When a (110) thin film of zinc selenide (ca. 10 Å thick) is calculated with DFT-PBEsol, the lattice constant a is 3.981 Å, the cell length b is 5.631 Å, the mean nearest-neighbor separation is 2.401 Å and the z_max − z_min of the atomic positions is 8.299 Å.
When the (10-11) surface of Cu2Al3 (R-3m) (7.3 Å film) is calculated with r²SCAN+D3(BJ), the workfunction is 4.26 eV.
When 3R-molybdenum disulfide (R3m, No. 160) is calculated with DFT (LDA), the calculated band-gap energy is 0.69 eV.
We ran DFT (LDA) on Ag substituting for Pt (next to 2 Li and 10 Pt) in LiPt7 (Fm-3m) (1 in 28) and found that its density of states within about 0.4 eV of the Fermi energy is 1.016 states/eV per atom.
When a PtNiSi2(110) slab (P4mm, No. 99) (9.2 Å slab) is calculated with vdW-DF2, the workfunction is 4.81 eV.
We ran HSE06@PBE on a BaCP2(10-10) slab (R-3m, No. 166) (7.5 Å slab) and found that its electron affinity χ is 3.16 eV.
When GaAl2N3 (P3m1, No. 156) is calculated with HSE06@PBE, the calculated maximum bandgap in the neighbourhood of the Fermi energy is 4.290 eV and the calculated highest occupied to lowest unoccupied eigenvalue gap is 4.290 eV. Measurements on GaAl2N3 (alloy, P63mc) find a band gap of 4.87 eV (film, optical transmittance and reflectance).
When B2 LiAg is calculated with DFT-PBE, the Γ-point frequency of the computational cell's topmost phonon branch is 336.6 cm⁻¹.
When a (11-20) thin film of LuLa (ca. 11 Å thick) is calculated with DFT-r2SCAN, the density of states within about 0.2 eV of the Fermi energy is 1.667 states/eV per atom.
When B20 RuGe (P2_13, No. 198) is calculated with PET-OMAD-S (machine-learned potential), the E_form is -0.33 eV atom⁻¹.
When a CaGa2(10-10) slab (P6_3/mmc, No. 194) (7.7 Å slab) is calculated with DFT-r2SCAN (remark: doubtful), the density of states within about 0.2 eV of the Fermi energy is 0.699 states/eV per atom.
When neutral Y_Ga in YScGaN3 (P3m1, No. 156) (24-atom simulation cell) is calculated with DFT-PBE, the avg. 1NN radial relaxation around the defect (+ outward, − inward) is 0.083 Å and the maximum displacement of a host atom from its unrelaxed position is 0.099 Å.
When Ga3AlP4 (P3m1) is calculated with DFT-HSE06, the calculated maximum bandgap in the neighbourhood of the Fermi energy is 2.207 eV and the calculated highest occupied to lowest unoccupied eigenvalue gap is 2.207 eV.
When orthorhombic dimolybdenum carbide is calculated with SevenNet-l3i5 (machine-learned potential), the E_form is -0.20 eV atom⁻¹. When it is measured, the formation enthalpy is -52.3 kJ/mol (orthorhombic, 298 K).
When antifluorite lithium oxide is calculated with DFT-PBEsol, the ⟨ε∞⟩ is 2.956, the n∞ (orientational average) is 1.719 and the signed birefringence (nε − nω) is 0.000. As measured, Li2O (Fm-3m) has an electronic permittivity of 2.68 (infrared reflectivity) and a refractive index of 1.644 (cubic, at 589 nm, 298 K).
We ran DFT-PBEsol on neutral Si_i in Ge4Si (Imma, No. 74) (30-atom simulation cell) and found that its maximum displacement of a host atom from its unrelaxed position is 1.496 Å.
We ran DFT-PBE on SnGeSTe (R3m, No. 160) and found that its E_form is -0.23 eV atom⁻¹.
When neutral Al_Ti in TiTaAl6 (Cmmm, No. 65) (32-atom simulation cell) is calculated with DFT-PBEsol, the density of states within about 0.4 eV of the Fermi energy is 0.324 states/eV per atom.
When InGaSe2 (R3m, No. 160) is calculated with DFT (LDA) (remark: doubtful: the gap is so narrow that the bands may be crossed or inverted), the calculated Eg (direct) is 0.140 eV.
When a two-dimensional structure of yttrium oxyiodide (P4/nmm, No. 129) (1-layer) is calculated with rSCAN, the E_vac − E_VBM is 6.60 eV.
When neutral Va_Hf (site 1 of 3) in Hf3Ti3N4O6 (Cm, No. 8) (48-atom simulation cell) is calculated with DFT-r2SCAN, the total spin magnetic moment of the cell is 4 μ_B and the highest spin magnetic moment among all atomic sites is 1.158 μ_B.
When a Pb2Si(010) slab (Imm2, No. 44) (20.8 Å slab) is calculated with DFT-PBE (remark: doubtful: the cells may differ in a second way, such as a distortion that only some of them made, so their differences needn't come from the stated change), the surface energy per unit area is -0.11 J/m².
When the (11-20) surface of LuCuS2 (P3m1) (5.7 Å film) is calculated with DFT-PBE, the E_vac − E_VBM is 4.49 eV.
When a niobium carbide(110) slab (F-43m, No. 216) (6.8 Å slab) is calculated with DFT-PBE, the density of states within about 0.2 eV of the Fermi energy is 0.328 states/eV per atom.